DFT results

| Crystal | Symmetry | System | Functional | Remark | Result | measured |
|---|---|---|---|---|---|---|
| rhombohedral intermetallic TiTa4 | R-3m | (0001)-plane biaxial strain: -1.2% | r²SCAN | - | density of states within about 0.2 eV of the Fermi level 1.481 states/eV per atom; energy relative to the unstrained cell 4.586 meV/atom; mean in-plane stress, positive in tension -3.426 GPa | - |
| orthorhombic potassium thallium sulfide (KTlS3) | Cmc2_1 | under +1.12% shear between [001] and [010] | HSE | - | calculated band gap 1.78 eV | - |
| hexagonal MgGeS2 | P6_3mc | - | rVV10 | - | elastic constant C13 21.62 GPa; elastic constant C33 81.37 GPa; elastic constant C44 5.01 GPa; Poisson's ratio (Hill average) 0.397 | - |
| Cu3Al3SiSe8 | P-4 | - | r²SCAN | - | volume 22.3 Å³/atom | - |
| tetragonal intermetallic Ca4Ag | I4/m | - | r²SCAN | - | lowest optical phonon at the zone centre (negative if imaginary) 69.26 cm⁻¹ | - |
| trigonal NbWSiC3 | P3m1 | (10-10)-plane biaxial strain: -1.6% | r²SCAN | without LO-TO splitting | highest zone-center phonon 784 cm-1 | - |
| Pd3InSnBi | R3 | on the lattice of Au3InSnBi | HSE | - | lowest optical phonon at the zone centre (negative if imaginary) 39.05 cm⁻¹ | - |
| monoclinic K2HgSiSSe3 | Cm | - | GGA-PBEsol | without LO-TO splitting | highest zone-center phonon 486 cm-1 | - |
| tetragonal intermetallic Mo2RuNi | P4/mmm | - | r²SCAN | - | lattice constant a 3.789 Å; lattice constant c 3.818 Å; density 10.65 g/cm³; mean distance to the nearest neighbour 2.680 Å | - |
| CsRbLi2Se2 | P4mm | - | PET-OMat-S (machine-learned potential) | - | elastic constant C44 10.12 GPa; Poisson's ratio (Hill average) 0.236; longitudinal speed of sound in a polycrystal 2.979 km/s; transverse speed of sound in a polycrystal 1.751 km/s; elastic Debye temperature 188.5 K | - |
| cubic intermetallic Mg2NiPd | Fm-3m | - | SCAN+rVV10 | - | density of states within about 0.2 eV of the Fermi level 0.508 states/eV per atom; mean Fermi velocity 5.605 10⁵ m/s | - |
| rhombohedral scandium zinc tin oxide (Sc2ZnSnO6) | R3 | uniaxially strained by +2% along [0001], zero transverse strain | PBEsol+U | - | calculated smallest direct gap 3.226 eV | - |
| orthorhombic intermetallic CaPd2Pt2Ag | Imm2 | - | SevenNet-0 (machine-learned potential) | without LO-TO splitting | highest zone-center phonon 236 cm-1 | - |
| rhombohedral gallium(III) antimonide | R-3m | - | HISS | - | calculated band gap 0.70 eV | GaSb (cubic, F-43m): band gap = 0.7 eV (300 K) |
| trigonal HfTi2S2Se4 | P3m1 | constrained to the HfSn2S2Se4 lattice | rVV10 | - | lowest optical phonon at the zone centre (negative if imaginary) -59.93 cm⁻¹ | - |
| trigonal barium nickel palladium oxide (Ba2NiPdO6) | P-3m1 | - | GGA-PBEsol | doubtful: the cell and its end members may not have kept one structure | energy of mixing from BaNiO3 and BaPdO3 in the P63/mmc structure -0.031 meV/atom | - |
| tetragonal intermetallic TiPd2 | I4/mmm | under uniaxial strain of -2% in the [001] direction | PET-MAD-S 1.6 (machine-learned potential) | without LO-TO splitting | highest zone-center phonon 219 cm-1 | - |
| monoclinic cesium potassium lithium fluoride (Cs2K3LiF6) | C2 | - | r²SCAN | doubtful | hole mass (harmonic mean over directions) 3.389 m_e | - |
| cubic intermetallic MnGa | Pm-3m | - | MS-PBEl | - | density of states within about 0.2 eV of the Fermi level 0.616 states/eV per atom; mean Fermi velocity 4.525 10⁵ m/s; spin polarisation near the Fermi level -54.16 %; largest spin moment on one atom 3.341 μB | - |
| YZrP2 | R-3m | - | GGA-PBEsol | - | formation energy -1.58 eV/atom | - |
| rhombohedral GaSF | R3m | under an applied pressure of 6 GPa | LDA | without LO-TO splitting | highest zone-center phonon 616 cm-1 | - |
| orthorhombic silicon(IV) oxide | C222_1 | - | r2SCAN+D3(BJ) | - | volume 14.4 Å³/atom | volume = 15.08 Å³/atom (diffraction) |
| trigonal strontium lanthanum gold phosphide (SrLaAu2P2) | P-3m1 | - | WC | - | volume 22.4 Å³/atom | - |
| trigonal palladium platinum antimonide (PdPtSb2) | P-3m1 | - | vdW-DF2 | - | calculated band gap 0.00 eV | - |
| orthorhombic cobalt nickel boride (CoNiB) | Fmmm | - | GGA-PBEsol | - | magnetic moment 0.19 μB/atom | - |
| orthorhombic silver manganese zirconium selenide (Ag2MnZrSe4) | Fmm2 | - | HSE | doubtful | hole mass (harmonic mean over directions) 1.482 m_e | - |
| rhombohedral niobium nitride (Nb4N3) | R-3m | - | SOGGA | - | density of states within about 0.2 eV of the Fermi level 0.445 states/eV per atom | - |
| orthorhombic silver orthothiophosphate | Pmn2_1 | (100)-plane biaxial strain: +1% | GGA-PBEsol | without LO-TO splitting | highest zone-center phonon 516 cm-1 | - |
| Hf2N2Te | Immm | - | TASK | - | hole mass (harmonic mean over directions) 0.689 m_e | - |
| triclinic CsYIn2I4Br2 | P1 | under uniaxial strain of +2% in the [001] direction | PET-OMat-S (machine-learned potential) | - | energy relative to the unstrained cell 0.351 meV/atom; uniaxial stress, positive in tension 0.124 GPa | - |
| tetragonal intermetallic Rb2SrMgBi2 | P-4m2 | - | LDA | - | calculated band gap 0.51 eV | - |
| orthorhombic molybdenum(IV) telluride | Pnnm | - | rev-vdW-DF2 | - | density of states within about 0.2 eV of the Fermi level 0.371 states/eV per atom | - |